LDA run on ScInN2 (Pmm2), Pb_{In} defect (site 1 of 3), 1 of 6 replaced (remark: doubtful: it includes the strain energy of another functional's geometry) finished: substitution energy = 2.18 eV
PBEsol run on ZrTiN2 (P-6m2) finished: formation energy = -2.04 eV/atom
LDA run on ZrMoS4 (Pmmn), two-dimensional (2D) nanosheet, number of layers: 2 finished: work function = 6.31 eV
PBE run on Mg4ZnO5 (R-3m), Ag_{Mg} defect (site 2 of 2), 1 of 16 replaced finished: net spin moment of the cell = 1 μB, largest spin moment on one atom = 0.392 μB
MACE-MPA-0+D3(BJ) (machine-learned potential) run on Ga2TeSe (P3m1), two-dimensional (2D) nanosheet, 1 layer thick finished: formation energy = -0.37 eV/atom
PBE run on rutile-type ruthenium dioxide, (100) surface, d_slab = 4.5 Å finished: work function = 5.41 eV [measured: RuO2 (P42/mnm): work function 4.9 eV]
PBE run on GaAlAsSb (R3m) (remark: without LO-TO splitting) finished: highest zone-center phonon = 339 cm-1
PBEsol run on Cd6S5Te (P3m1), Li substituting for Cd (site 4 of 6), 4.17% Li finished: lattice constant a = 4.162 Å, lattice constant c = 20.60 Å, mean distance from the doped site to its 4 nearest neighbours = 2.451 Å, change in volume per atom = -1.004 %
PBEsol run on In5P3As2 (R3m), (11-20) surface, d_slab = 6.3 Å finished: calculated band gap = 0.47 eV [measured: In5P3As2 (alloy, F-43m): band gap 0.93 eV (film, 4 K, photoluminescence)]
PBEsol run on RbLiF2 (C2/c), (001) surface, d_slab = 11.6 Å finished: mean distance to the nearest neighbour = 2.045 Å, distance between the film's outermost nuclei = 10.50 Å, shortest distance between two atoms = 1.746 Å
LDA run on nickel selenide (P4/nmm) finished: volume = 16.1 Å³/atom [measured: NiSe (P63/mmc): volume 15.55 Å³/atom (diffraction)]
r2SCAN run on In3GaAlP4As (Cm) finished: mean distance from Ga to its 4 nearest neighbours = 2.395 Å, mean distance from In to its 4 nearest neighbours = 2.563 Å